First-principles data

We ran rev-vdW-DF2 on a two-dimensional (2D) nanosheet of PtTe2 (platinum ditelluride) (space group P63mc, no. 186) (3 monolayers) (remark: doubtful) and found that its WF is 4.30 eV. As measured, PtTe2 (1T, P-3m1) has a work function of 4.65 eV (single crystal, (001) face, ultraviolet photoelectron spectroscopy).
We ran HSE06 on FeNi2(10-10) (space group P-62m, no. 189) (slab thickness = 17.6 Å) and found that its calculated bandgap energy is 0.00 eV.
We ran PBEsol on PtSi2 (space group Pnnm) and found that its E_f is -0.50 eV/atom.
We ran PET-MAD-S 1.6 (machine-learned potential) on the neutral N self-interstitial in Sc2ZrGaN (space group P4/mmm, no. 123) (relative to the pure elements, supercell of 40 atoms) and found that its formation energy E_f is -2.15 eV.
We ran r²SCAN on Mo5Si3 (pentamolybdenum trisilicide) (space group C2/c, no. 15) and found that its a is 10.81 angstrom, its b lattice parameter is 9.639 angstrom and its c is 4.896 angstrom.
When a neutral interstitial O atom in Sc2Pt3Al (space group R-3m, no. 166) (supercell of 24 atoms) is calculated with HSE03, the density of states N(E) averaged over approximately EF ± 0.4 eV is 0.355 states/eV per atom.
When B4AsP3 (space group P-43m, no. 215) is calculated with WC, the E_f is -0.33 eV/atom.
When Lu at the Sc position in La3Sc2Ge3 (space group P63/mcm, no. 193) (1/8 substitution) is calculated with HSE06, the density of states N(E) averaged over approximately EF ± 0.4 eV is 0.780 states/eV per atom.
When the (100) surface of SrPtCuAs2 (space group P4/nmm) (6.5 Å film) is calculated with N12, the WF is 3.74 eV.
We ran LDA on a neutral vacant Ca site (site 2 of 2) in Ca3MgO4 (space group P4/mmm, no. 123) (relative to the pure elements, supercell of 32 atoms) (remark: doubtful: it includes the strain energy of another functional's geometry) and found that its formation energy E_f is 9.84 eV.
When a neutral S vacancy (site 2 of 2) in TiMo3S2Se6 (space group P3m1) (48-atom cell) is calculated with HSE06, the density of states N(E) averaged over approximately EF ± 0.4 eV is 0.081 states/eV per atom.
When HfTi2N (space group Cmmm) is calculated with PBEsol, the cell volume per atom is 14.5 A^3/atom.